BiAsSeTe2 (R-3m, No. 166) by SCAN+rVV10 (remark: doubtful: the gap is so narrow that the bands may be inverted) -> orientationally averaged effective hole mass (harmonic average) 0.162 m_0
TaSe2H (R3m, No. 160) by LDA (VWN) -> calculated smallest direct gap 1.947 eV
PdLi2F3Br (Amm2, No. 38) by OFR2 -> D(E) averaged from about 0.2 eV below to about 0.2 eV above EF 0.425 states/eV per atom
CaCl2-type platinum dioxide, under uniaxial strain of -4.5% in the [001] direction, other dimensions fixed by PET-OMAD-S+D3(BJ) (machine-learned potential) -> strain energy 31.17 meV per atom, σ_uniaxial (tensile > 0) -22.05 GPa
MgBi2HfO6 (R3) by SevenNet-0 (machine-learned potential) -> mean atomic volume 13.8 Å³/atom
Ag2Ga2STe3 (C2), at 4.5 GPa by r2SCAN meta-GGA -> minimum optical phonon frequency ω_min at the Γ point (imaginary modes negative) 30.81 cm-1
PdB (Cmcm) by DFT (PBEsol) -> minimum optical phonon frequency ω_min at the Γ point (imaginary modes negative) 165.2 cm-1
ordered Ge0.4Si0.6 (P6_3/mmc, No. 194) by PET-OMat-S (machine-learned potential) -> minimum optical phonon frequency ω_min at the Γ point (imaginary modes negative) -68.52 cm-1
Sr-Mg-Ag-Sn compound SrMgAgSn2 (I-4m2, No. 119) by HSE06 hybrid DFT -> D(E) averaged from about 0.2 eV below to about 0.2 eV above EF 0.194 states/eV per atom
ScAl2F9 (P-3m1) by DFT-LDA (remark: doubtful) -> orientationally averaged effective hole mass (harmonic average) 2.620 m_0
monoclinic AgCNS, external pressure of 12 GPa by DFT (PBEsol) -> longest C bond length in the first coordination shell 1.169 Å, volume change -22.82 %
hexagonal-diamond germanium (P6_3/mmc, No. 194) by DFT-LDA -> calculated band gap Eg 0.00 eV
Ca4PI5 (C2/m, No. 12) by DFT-LDA (remark: doubtful) -> electron effective mass 0.50 m_0
Ti-V-Ru compound TiVRu2 (P4/mmm, No. 123) by DFT (PBEsol) -> polycrystalline transverse sound velocity 3.417 km s⁻¹, elastic-constant Debye temperature TD 477.1 K, D(E) averaged from about 0.4 eV below to about 0.4 eV above EF 1.163 states/eV per atom
lead(II) chloride (PbCl2) (P2_1/m, No. 11), +0.5% equibiaxial strain in (100) by r2SCAN meta-GGA -> strain energy 0.151 meV per atom, ⟨σ∥⟩ (tension positive) 0.158 GPa
W-Zn compound WZn7 (Fm-3m, No. 225) by PET-OMat-S (machine-learned potential) -> bulk modulus K 117 GPa
Bi3Al3Cd2ZnTe3 (Cm, No. 8) by r²SCAN+D3(BJ)-ATM -> formation enthalpy -0.25 eV/atom
Y-Sc-Ga compound YScGa (P4/nmm, No. 129) by DFT (PBEsol) -> formation enthalpy -0.48 eV/atom
ordered SrSe0.25Te0.75 (Cmmm, No. 65) by SevenNet-l3i5 (machine-learned potential) -> bulk modulus K 33 GPa
Pt2Cu2AsPS4 (Cm), at 12 GPa by DFT-LDA -> mean atomic volume 15.3 Å³/atom
cesium molybdenum chloride (Cs2MoCl5) (P4/mmm, No. 123) by vdW-DF2 (remark: not the ground state) -> total magnetic moment per atom 0.38 μB per atom
In3AlSb2As2 (R3m), +2.4% biaxial strain in the (0001) plane, other dimensions held by HSE06 hybrid DFT -> D(E) averaged from about 0.2 eV below to about 0.2 eV above EF 0.026 states/eV per atom, strain energy 12.74 meV per atom, ⟨σ∥⟩ (tension positive) 2.667 GPa
indium bismuth telluride (InBiTe2) (R-3m, No. 166) by rev-vdW-DF2 -> minimum optical phonon frequency ω_min at the Γ point (imaginary modes negative) 52.57 cm-1
NaCl-type strontium selenide by DFT (PBEsol) -> Hill shear modulus 29.24 GPa, isotropic Young's modulus in the Voigt–Reuss–Hill (VRH) scheme 72.25 GPa, elastic stiffness c11 106.8 GPa, elastic stiffness c12 14.84 GPa, elastic stiffness c44 21.43 GPa, highest zone-center phonon frequency of the computed cell 148.8 cm-1
CuLa2N2 (I4/mmm) by r2SCAN meta-GGA -> e-ph resistivity at 300 K (I ∥ ab) 20.86 μΩ·cm, phonon-limited electrical resistivity ρc at 300 K 26.57 μΩ·cm, λe-ph 0.317, mean free path of electrons at 300 K 8.893 nm
Zr-W-Ta compound Zr2WTa3 (R-3m, No. 166) by DFT (PBEsol) -> elastic stiffness c33 265.4 GPa, elastic stiffness c44 48.06 GPa, free-carrier plasma energy averaged over all directions 4.349 eV, in-plane Drude plasma frequency 4.330 eV, c-axis Drude plasma frequency 4.385 eV, direction-averaged resistivity scaling figure of merit (ρ0λ) 8.344 10⁻¹⁶ Ω m²
Li5NCl2 (R-3m, No. 166) by LAK -> calculated band gap Eg 2.67 eV
wurtzite boron phosphide by HSE03 -> calculated smallest direct gap 3.440 eV [measured: BP (F-43m): smallest direct gap 4.25 eV (film, photo- and electroreflectance)]
K2SeCl4 (I4/mmm) by HSE06 hybrid DFT -> calculated band gap Eg 3.44 eV
Mg-Sc-Pt compound Mg3Sc3Pt2 (P-62m, No. 189) by MS-PBEl (remark: doubtful) -> D(E) averaged from about 0.2 eV below to about 0.2 eV above EF 0.700 states/eV per atom
iron germanide (Fe5Ge) (P-3m1, No. 164) by r2SCAN meta-GGA -> minimum optical phonon frequency ω_min at the Γ point (imaginary modes negative) 130.5 cm-1
tantalum molybdenum nitride (TaMo2N3) (Amm2, No. 38) by PET-OMAD-S (machine-learned potential) -> minimum optical phonon frequency ω_min at the Γ point (imaginary modes negative) 133.8 cm-1